Simulation summary

According to r2SCAN, a 2D sheet of americium(III) oxybromide (AmOBr) (+2.25% equibiaxial in-plane strain) has a magnetization M of 2.0 μ_B/atom. At the SCAN0 level, C4H4GaI3N2 [P-1] (at 6 GPa) shows a computed electronic band gap of 3.8 eV. According to LDA, Al6IrNi3Pt2 [Amm2, #38] (remark: doubtful: it includes the strain energy of another functional's geometry) has an E_form of -0.8 eV/atom. According to PBEsol, AsHNaSc [P63mc, #186] has a lowest optical phonon frequency at Γ (imaginary shown as negative) of 71.88 cm-1. At the PBEsol level, F6GaTi [R-3, #148] shows a magnetization M of 0.1 μ_B/atom. According to PBEsol, Ag5Si [Amm2, #38] has a density of states within about 0.2 eV of the Fermi energy of 0.316 states/eV per atom. According to WC, WRh4Al3 [I4/mmm] has a density of states within about 0.2 eV of the Fermi energy of 0.876 states/eV per atom. At the r2SCAN level, Cu4P3S4 [P-1, #2] (lattice fixed to that of Cu4P3Se4) shows a conduction-band effective mass of 0.54 m_0. At the r2SCAN level, LiNbO3-type NiO3Ti (remark: not the ground state) shows a lattice parameter along the a axis of 5.011 Å, a cell length c of 13.81 Å, a volumetric mass density of 5.126 g/cm3 and an average nearest-neighbor distance ⟨d_NN⟩ of 1.896 Å. As measured, NiO3Ti (R-3) has a density of 5.08 g/cm³. As measured, NiO3Ti (R3c) has a = 5.039, c = 13.84 Å (film, high-resolution X-ray diffraction). At the r2SCAN level, Ba5N4 [Cmce] shows a conduction-band effective mass of 0.68 m_0. At the r2SCAN level, CuH6Pb [R-3m, #166] shows a volume of 9 A^3/atom. According to SCAN+rVV10, AsBOTa [P4/nmm, #129] has a volume of 13 A^3/atom. At the PET-OMat-S (machine-learned potential) level, FeGa3Rh2 [P4/mmm, #123] shows a volume of 13 A^3/atom. According to GFN1-xTB (tight binding), a 2D sheet of B2NP has a lowest optical phonon frequency at Γ (imaginary shown as negative) of 175.6 cm-1. According to evGW0@r2SCAN, kyanite (Al2SiO5) [P-1] (+1.5% uniaxial strain along [010]) has a computed E_g (direct) of 9.097 eV. In experiments on unstrained Al2SiO5 (kyanite, P-1), the band gap is 9.4 eV (300 K, normal-incidence specular reflectance). According to OFR2, Ti2TaMo5 [P4/mmm] (remark: doubtful: it includes the strain energy of another functional's geometry) has an E_form of -0.1 eV/atom. According to HSE03, AlMn5Pb2 [I4/mmm, #139] (remark: doubtful: it relaxed to a cell whose proportions differ from the given one's by over 8%) has a magnetization M of 2.7 μ_B/atom. At the PBEsol level, Ru3Co2Al5 [P2/m] (remark: doubtful: two programs disagree under PBEsol) shows an Im(ñ) at 589 nm of 2.704. According to MN12-SX, C5H6IN3O2 [P212121, #19] (under 1 GPa pressure) has a computed electronic band gap of 2.5 eV. In experiments on C5H6IN3O2 (P212121) at ambient pressure, the optical gap is 2.53 eV (UV-Vis transmission cutoff). According to r2SCAN, Cs2LuS4Sc [R-3m, #166] has a direction-averaged hole mass m_h (harmonic mean) of 0.575 m_0, a Hill shear modulus of 30.43 GPa, an aggregate Young's modulus Y (VRH) of 75.57 GPa, a C11 of 91.17 GPa and a C12 of 25.61 GPa. According to r2SCAN, ordered Zn0.6Hg0.4Se [R3m, #160] has an E_form of -0.6 eV/atom. At the PET-MAD-S 1.6 (machine-learned potential) level, indium monoantimonide (InSb) [Pmna, #53] (+3% uniaxial deformation along [001]) shows a volume of 28 A^3/atom. When unstrained InSb (F-43m) is measured, the volume is 33.98 Å³/atom (diffraction). At the r2SCAN level, HfO6SnZr [P3m1, #156] shows an E_form of -3.1 eV/atom. According to WC, TaCo4Ga3 [I4/mmm] has a computed electronic band gap of 0.0 eV. According to rev-vdW-DF2, rhenium ditelluride (ReTe2) [P-6m2, #187] (lattice fixed to that of WTe2) (remark: doubtful) has a maximum local spin moment of 0.659 μ_B. According to optB86b-vdW, Co3CuIn4 [P3m1, #156] has a magnetization M of 0.6 μ_B/atom. According to r2SCAN, BaFeO6Te [P312, #149] has an E_form of -1.8 eV/atom. At the HSE06 level, F8LuSrY [C2, #5] shows a computed electronic band gap of 9.4 eV. According to r2SCAN+rVV10, Br2I4Sn3 [P-3m1, #164] (under 4 GPa pressure) has a lattice parameter along the a axis of 4.211 Å, a cell length c of 19.45 Å, a volumetric mass density of 5.690 g/cm3, an average nearest-neighbor distance ⟨d_NN⟩ of 3.027 Å, a shortest Br–X distance (X in the first shell) of 2.929 Å and a longest Br bond length in the first coordination shell of 2.929 Å. At the PET-MAD-S 1.6 (machine-learned potential) level, CSi7Sn4 [P3m1, #156] shows an E_form of 0.5 eV/atom. According to AM05, ordered MnS0.5Te0.5 [Pmc21, #26] (remark: doubtful: it includes the strain energy of another functional's geometry) has an E_form of 0.0 eV/atom. At the MACE-MPA-0 (machine-learned potential) level, NbPt3 [Pm-3m, #221] shows a volume of 16 A^3/atom. Measurements on NbPt3 (P21/m) find a volume of 15.35 Å³/atom (diffraction).